First-principles data

Task: estimate the PET-OMat-S (machine-learned potential) result for hcp indium (#194).
Answer: V/N 28 Å3/atom
Experiment gives In (I4/mmm) a volume of 25.49 Å³/atom (diffraction).

Q: What does GGA-PBEsol give for tetragonal VGeSb (#129)?
A: The V/N is 17 Å3/atom.

Q: What does HISS give for Mn3IrRhSe8 (Cm) (remark: not the ground state)?
A: The V/N is 22 Å3/atom.

Task: estimate the Stillinger-Weber (force field) result for rhombohedral CdHgZn3Te5 (#160).
Answer: V/N 30 Å3/atom

Task: estimate the r²SCAN+D3(BJ) result for triclinic Nb3Te2Se4 (#1).
Answer: V/N 24 Å3/atom

Q: What does PET-OMat-S (machine-learned potential) give for monoclinic CrFeCo2 (#12)?
A: The V/N is 11 Å3/atom.

Task: estimate the HSE result for monoclinic Ta2Re4W (#12).
Answer: V/N 16 Å3/atom

Q: What does MACE-MPA-0 (machine-learned potential) give for tetragonal MgZrSn (#129)?
A: The V/N is 22 Å3/atom.

Q: What does PET-MAD-S 1.6 (machine-learned potential) give for MgYAu2Zn2 (P-3m1)?
A: The V/N is 19 Å3/atom.

Task: estimate the GGA-PBEsol result for cubic Y3Al (#221).
Answer: V/N 26 Å3/atom

Q: What does HSE give for TlAsTe2 (R3m)?
A: The V/N is 31 Å3/atom.

Q: What does r²SCAN give for monoclinic Ni3Si4 (#12)?
A: The V/N is 12 Å3/atom.

Q: What does r²SCAN give for cubic Rb2MnI6 (#225)?
A: The V/N is 41 Å3/atom.

Q: What does HSE12+SOC give for orthorhombic PdPtNi4B2 (#38) (remark: doubtful: it relaxed to a cell whose proportions differ from the given one's by over 8%)?
A: The V/N is 10 Å3/atom.

Task: estimate the SevenNet-l3i5 (machine-learned potential) result for trigonal BaBeAsH (#156).
Answer: V/N 19 Å3/atom

Q: What does DFT-LDA give for Ba4Hf2ZrTiS12 (I4mm)?
A: The V/N is 23 Å3/atom.

Q: What does GGA-PBEsol give for orthorhombic YSc5Rh3Pd3 (#44)?
A: The V/N is 17 Å3/atom.

Q: What does r²SCAN give for tetragonal Ti3NiAgAl (#139)?
A: The V/N is 15 Å3/atom.

Task: estimate the HSE result for Ca3Cu7Zn2 (R-3m).
Answer: V/N 17 Å3/atom

Q: What does MACE-MPA-0 (machine-learned potential) give for monoclinic Pb3SSe2 (#12)?
A: The V/N is 29 Å3/atom.

Task: estimate the MACE-MPA-0 (machine-learned potential) result for Cu4CrFeSn2S8 (I-4m2).
Answer: V/N 20 Å3/atom

Task: estimate the GGA-PBEsol result for orthorhombic aluminium vanadate (AlVO4) (#63).
Answer: V/N 11 Å3/atom

Task: estimate the PET-OMat-S (machine-learned potential) result for monoclinic Rb2SrSn2Se4 (#12).
Answer: V/N 35 Å3/atom

Q: What does PET-OMat-S (machine-learned potential) give for monoclinic Co3CuAl (#10)?
A: The V/N is 12 Å3/atom.